Computed values

At the r²SCAN level, Ni substituting for Cr in HfCrN (P4/nmm) (1 in 8) (remark: doubtful) shows a mean separation between the doped site and its nearest neighbour (NN) of 2.020 Å. According to WC, YNiIn (No. 189) has a N(E) within ~0.4 eV of E_F of 0.716 states/eV per atom. According to HSE06, the (100) surface of Pd3In (Pmmn) (9.2 Å film) has a workfunction of 4.74 eV. At the r²SCAN level, Te-site Se (site 3 of 5) in Ge7S2Te5 (No. 8) (1 of 15 replaced) shows an a of 7.762 Å, a b of 4.067 Å, a unit-cell edge length c of 23.41 Å, an average of the 6 shortest interatomic distances from the doping site of 2.997 Å and a lattice volume change on a per-atom basis of -0.603 %. According to HSE06, Rb2PdBr3I (No. 38) has an isotropic shear modulus μ (Hill approximation) of 5.38 GPa, an E_VRH of 13.51 GPa, a Poisson's ratio (Voigt–Reuss–Hill average) of 0.255, a polycrystalline P-wave velocity of 2.091 km s⁻¹, a polycrystalline transverse sound velocity of 1.199 km s⁻¹ and an elastic Debye temperature θ_D of 115.2 K. According to vdW-DF3-opt2, As-site Sn in SrFeRhAs2 (No. 119) (25% Sn-doped) has a N(E) within ~0.4 eV of E_F of 0.624 states/eV per atom. According to r2SCAN-L, CoMg7Zn (No. 174) has a N(E) within ~0.4 eV of E_F of 0.549 states/eV per atom. According to HISS, Cu4Al3 (R-3) has a N(E) within ~0.4 eV of E_F of 0.123 states/eV per atom. According to vdW-DF2, As-site Sn (site 2 of 2) in ordered InP0.4As0.6 (No. 22) (1 of 9 replaced) has a substitutional energy of 1.13 eV. According to PBEsol+U, the (001) surface of TiMnO4 (P2/c) (7.3 Å film) (remark: not the ground state) has a magnetization M of 0.50 μB per atom. According to r2SCAN+D3(BJ)-ATM, a neutral native N interstitial in carbon nitride imide (HC2N3) (vs. pure elements, 48 atoms/cell) has a formation energy of 7.25 eV. At the mTASK level, a neutral interstitial O atom in Zr2Ti5NiSi8 (No. 6) (cell size N_atoms = 32) shows a N(E) within ~0.4 eV of E_F of 0.396 states/eV per atom. At the HSE06 level, PdPtCo2Ge2 (No. 99) shows a N(E) within ~0.4 eV of E_F of 0.223 states/eV per atom, a spin polarization near the Fermi level of -19.22 % and a maximum local spin moment of 1.495 Bohr magnetons. According to PBEsol, the (10-10) BaTiV2O8 surface (No. 164) (t_film = 14.3 Å) has a valence band maximum below the vacuum level of 7.77 eV. At the PBEsol level, BaFeN3 (No. 12) shows a lowest optical phonon frequency at Γ (imaginary shown as negative) of 68.95 cm^-1. At the PBEsol level, Pb4TeSO10 (No. 8) shows a cell volume per atom of 16.6 Å^3/atom. At the PBEsol level, Al6NAsSb4 (No. 5) shows a N(E) within ~0.4 eV of E_F of 0.186 states/eV per atom. According to optB88-vdW, K3HfTa2O9 (P-3m1) has a N(E) within ~0.4 eV of E_F of 0.382 states/eV per atom. At the r2SCAN+SOC level, the (10-10) ZrRh3Ge2 surface (No. 194) (t_film = 7.3 Å) shows a workfunction of 4.69 eV. According to PBEsol, Ba2InO4 (No. 139) (remark: without LO-TO splitting) has a maximum zone-center phonon frequency (no LO-TO splitting) of 611 cm^-1. At the HISS level, PdCrO4 (I41md) (remark: doubtful) shows a theoretical band gap of 1.68 eV. According to r²SCAN, the (100) BaCu2Sb2 surface (No. 129) (t_film = 4.6 Å) has a N(E) within ~0.2 eV of E_F of 0.397 states/eV per atom. According to HSE06, an atomically thin sheet of palladium selenite (No. 12) (3 ML) has a theoretical band gap of 2.24 eV. When PdSeO3 (P21/m) is measured, the optical gap is 2.71 eV (nanostructure, 2 layers, UV-vis absorption). At the LDA level, the (101) ZrV2Ga4 surface (No. 139) (t_film = 12.0 Å) shows a workfunction of 4.86 eV. According to r2SCAN+rVV10, the (100) Cd4SnSe5 surface (No. 139) (t_film = 6.0 Å) (remark: doubtful) has a N(E) within ~0.2 eV of E_F of 0.267 states/eV per atom. At the r²SCAN level, Ta3TiCu6Ga2 (No. 8) shows a N(E) within ~0.4 eV of E_F of 0.811 states/eV per atom and a mixing energy relative to Ti2Cu3Ga and Ta2Cu3Ga in the Cmmm structure of 20.53 meV per atom. At the r2SCAN+SOC level, the (100) LaNb2Al4 surface (No. 139) (t_film = 10.5 Å) shows a workfunction of 4.27 eV. According to PBEsol, a neutral missing Zn atom (site 1 of 2) in a sheet of Zn2In2S5 (cell size N_atoms = 36) has a theoretical occupied-unoccupied gap of 0.000 eV. According to rVV10, Ge-site Sc in germanium disulfide (No. 137) (1 of 8 replaced) has an a of 3.510 Å, a unit-cell edge length c of 11.24 Å, an average of the 4 shortest interatomic distances from the doping site of 2.519 Å and a lattice volume change on a per-atom basis of 1.397 %. According to LDA, In-site Sn (3-fold site) in IrIn3 (No. 63) (1 of 18 replaced) (remark: doubtful: it includes the strain energy of another functional's geometry) has a substitutional energy of 0.09 eV. According to r²SCAN, Ta-site W in TaPtZn2 (No. 99) (1 of 8 replaced) has an a of 2.847 Å, a unit-cell edge length c of 7.347 Å, an average of the 12 shortest interatomic distances from the doping site of 2.792 Å and a lattice volume change on a per-atom basis of -0.433 %. According to PET-OMat-S (machine-learned potential), TiNb2Mo3 (No. 123) has a bulk modulus of 190 GPa.